Computed values

rhombohedral CdB$_2$GeO$_6$ (space group No. 148) by HSE → lowest Γ-point phonon frequency excluding acoustic modes (imaginary reported as negative) 136.9 cm-1
Zn2GaAl (space group C2/m), at 12 GPa by GGA-PBEsol → mean atomic volume 13.8 Å^3/atom
trigonal Zn$_2$Ag (space group No. 164), on the lattice of PtZn2 by DFT-LDA → D(E) averaged from about 0.2 eV below to about 0.2 eV above E$_F$ 0.256 states/eV per atom, average electron speed at the Fermi level 11.79 10⁵ m/s
rhombohedral Al$_2$BiLaO$_6$ (space group No. 146), +3% biaxial strain in the (0001) plane, other dimensions held by HSE → calculated minimum direct band gap 4.614 eV
LiInMn2Sn2 (space group Imma) by r²SCAN → highest Gamma-point phonon wavenumber of the calculated cell 311.2 cm-1, highest spin moment of any atom 4.090 μ_B
tetragonal AlMg$_2$LiO$_4$ (space group No. 121) by AM05 → electron effective mass 0.40 m₀
orthorhombic NaIO$_3$ (space group No. 31) by GGA-PBEsol → mean atomic volume 17.1 Å^3/atom [measured: NaIO3 (Pna21): volume = 14.94 Å³/atom (diffraction)]
BaMgLi2V2O8 (space group P-3) by DFT-LDA → formation energy from the elements -2.95 eV/atom